First-principles data

According to PET-OMat-S (machine-learned potential), RhNi3Zn4 (P4/mmm) has a bulk elastic modulus of 154 GPa. According to PET-MAD-S 1.6 (machine-learned potential), Al2AsSb (P-4m2) has a bulk elastic modulus of 58 GPa. At the PBEsol level, monoclinic ordered In0.75Ga0.25Te0.25Se0.5S0.25 (Pm) (remark: doubtful: it relaxed to a cell whose proportions differ from the given one's by over 8%) shows a bulk elastic modulus of 34 GPa. According to HSE06, cubic Cs3FrAt4 (Im-3m) has a bulk elastic modulus of 10 GPa. At the PBEsol+D3(BJ) level, trigonal Sr3S2Te (P-3m1) shows a bulk elastic modulus of 51 GPa. At the MACE-MPA-0 (machine-learned potential) level, orthorhombic AlIrS (Pmn21) shows a bulk elastic modulus of 113 GPa. According to PET-OMAD-S (machine-learned potential), orthorhombic CuSbTe2 (Pnma) has a bulk elastic modulus of 38 GPa. According to PBEsol, Ca2AuGa (Fm-3m) has a bulk elastic modulus of 50 GPa. According to PET-OMat-S (machine-learned potential), triclinic AlGaSTeSe (P1) has a bulk elastic modulus of 24 GPa. According to PBEsol, monoclinic Ga2InAg3O6 (C2/m) has a bulk elastic modulus of 143 GPa. According to SevenNet-l3i5 (machine-learned potential), rhombohedral Sn2AlLiO6 (R3) has a bulk elastic modulus of 125 GPa. According to EAM (force field), orthorhombic AuCo2Fe2Ti (Imm2) has a bulk elastic modulus of 182 GPa. At the PBEsol level, tetragonal BeK2O2 (I4/mmm) shows a bulk elastic modulus of 36 GPa. According to HISS, Y2Sc4In2PN (I4/mmm) has a bulk elastic modulus of 89 GPa. According to HSE06, tetragonal Al3Ru4Ti (I4/mmm) has a bulk elastic modulus of 230 GPa. At the PET-OMat-S (machine-learned potential) level, tetragonal Co2Pt5Ni (I4/mmm) shows a bulk elastic modulus of 204 GPa. According to PBEsol, orthorhombic FeSb2 (Pnnm) has a bulk elastic modulus of 120 GPa. In experiments on it, the bulk modulus is 84 GPa (orthorhombic marcasite-type, high-pressure compression experiment). At the PBEsol level, orthorhombic Li5NaBr2I4 (Cmmm) shows a bulk elastic modulus of 22 GPa. At the PBEsol level, trigonal PbSi3Ge4 (P3m1) shows a bulk elastic modulus of 66 GPa. At the LDA level, monoclinic Be3MgO4 (Cm) shows a bulk elastic modulus of 191 GPa. According to rVV10, trigonal In2Mg2S2Se3 (P-3m1) has a bulk elastic modulus of 38 GPa. According to HSE06, hexagonal Sn2CGe (P63mc) has a bulk elastic modulus of 79 GPa. According to PBEsol, tetragonal Ir3Hf2Sc (P4/mmm) has a bulk elastic modulus of 201 GPa. According to PBEsol, orthorhombic Ga2Ta3B2 (Immm) has a bulk elastic modulus of 227 GPa. According to MACE-MPA-0 (machine-learned potential), Y5AlSb6 (R3) has a bulk elastic modulus of 49 GPa. At the PET-OMat-S (machine-learned potential) level, tetragonal ordered HgS0.2Se0.8 (I-4) shows a bulk elastic modulus of 42 GPa. At the PBEsol level, monoclinic Cd2BaC3N6 (C2/m) shows a bulk elastic modulus of 78 GPa. At the r2SCAN+rVV10 level, trigonal Mo2TiS4Se2 (P-3m1) shows a bulk elastic modulus of 44 GPa. According to AM05, cubic InPdRuCd (F-43m) has a bulk elastic modulus of 160 GPa. At the PET-OMAD-S (machine-learned potential) level, monoclinic HfO2 (at 6 GPa) shows a bulk elastic modulus of 201 GPa. As measured, HfO2 (P21/c) has a bulk modulus of 195 GPa (X-ray diffraction under pressure). According to N12, tetragonal ZnNbZr (I4mm) has a bulk elastic modulus of 125 GPa. At the PBEsol level, BaSrH3Cl (C2/m) shows a bulk elastic modulus of 38 GPa.